Simulation summary

Crystal, Symmetry, System, Theory, Remark, Result, measured
Mn, Fm-3m, at 6 GPa, MEAM (force field), -, relative enthalpy ΔH vs. the body-centered cubic structure -8.170 meV atom⁻¹, -
RhCo₃Si₄, R3, +1.6% biaxial strain parallel to (0001), MACE-MPA-0 (machine-learned potential), -, ΔE vs. the undeformed cell 7.067 meV atom⁻¹; half-trace of the in-plane stress tensor (compression negative) 6.062 GPa, -
Zr₂TiSe₆, -, 2D sheet, hybrid DFT (HSE06), "doubtful: the step to a band edge, which was taken from another method's bands, may not hold here", E_vac − E_CBM 5.03 eV, -
beta-NaFeO2-type magnesium silicon nitride, -, uniaxial strain ∥ [100]: +1%, DFT (PBE), -, unit cell dimension a 5.362 angstrom; cell parameter along the b axis 6.467 angstrom; c lattice constant 5.023 angstrom; mass per unit volume 3.066 g/cm3; mean nearest-neighbour (NN) spacing 1.837 angstrom; shortest bond length from Mg to its first coordination sphere 2.084 angstrom, "MgSiN2 (Pna21): a = 5.271, b = 6.469, c = 4.984 Å (10 K, time-of-flight neutron powder diffraction, on the paper's own axes); unstrained MgSiN2 (Pna21): density 3140 kg/m³, or 3.14 g/cm³ (ceramic, 300 K)"
TiNbO₄, Pca2₁, -3.6% biaxial strain parallel to (100), DFT (PBE), -, distance from titanium to the furthest atom in its first coordination sphere 2.155 angstrom; strain along the (100) plane normal 4.178 %, -
cubic cerium dioxide, -, uniaxial strain ∥ [110]: +2%, DFT (PBE), -, mass per unit volume 6.940 g/cm3; mean nearest-neighbour (NN) spacing 2.351 angstrom; shortest bond length from O to its first coordination sphere 2.351 angstrom; distance from oxygen to the furthest atom in its first coordination sphere 2.397 angstrom; mean ε_trans -0.669 %, unstrained CeO2 (Fm-3m): density 7.3 g/cm³ (given as specific gravity)
Cd3Pb5O8, Imm2, -, vdW-DF-C09, doubtful: it relaxed to a cell whose proportions differ from the given one's by over 8%, calculated smallest valence-to-conduction band gap at the same k-point 1.233 eV, -
rock-salt indium nitride, -, -, DFT (PBE), doubtful, D(E) averaged from about 0.2 eV below to about 0.2 eV above EF 0.016 states/eV per atom, -
SnSSe, Pc, -, DFT (r2SCAN), -, volume 30.8 Å3/atom, -
InGa₆Sb₇, R3m, uniaxial strain ∥ [11-20]: -1%, DFT (PBE), -, volume 30.8 Å3/atom, -
TaNbBi₂, Imm2, -, DFT (r2SCAN), -, volume 22.9 Å3/atom, -
AsSbSeTe₂, Imm2, -, PET-OMat-S (machine-learned potential), -, formation energy per atom 0.05 eV per atom, -
Pb₂SbVO₆, Amm2, -, DFT (PBEsol), "doubtful: the run may have ended in a false, metastable or unconverged electronic or spin state", D(E) averaged from about 0.2 eV below to about 0.2 eV above EF 0.298 states/eV per atom; DOS spin polarization near EF 83.20 %; maximum local spin moment 1.428 Bohr magnetons, -
vanadium monoselenide (VSe), P6₃/mmc, -, DFT (LDA), not the ground state; doubtful: it includes the strain energy of another functional's geometry, formation energy per atom -0.42 eV per atom, -
Li₄AsH, I4₁/a, -2.25% axial strain along [001] at fixed cross-section, DFT (PBEsol), -, lowest zone-centre optic mode frequency (negative when imaginary) 73.25 1/cm; mean high-frequency relative permittivity 7.511; directionally averaged long-wavelength refractive index 2.741, -
Y₂Sc₅InN₈, C222, -, DFT (LDA), -, electron band mass 0.21 m₀, -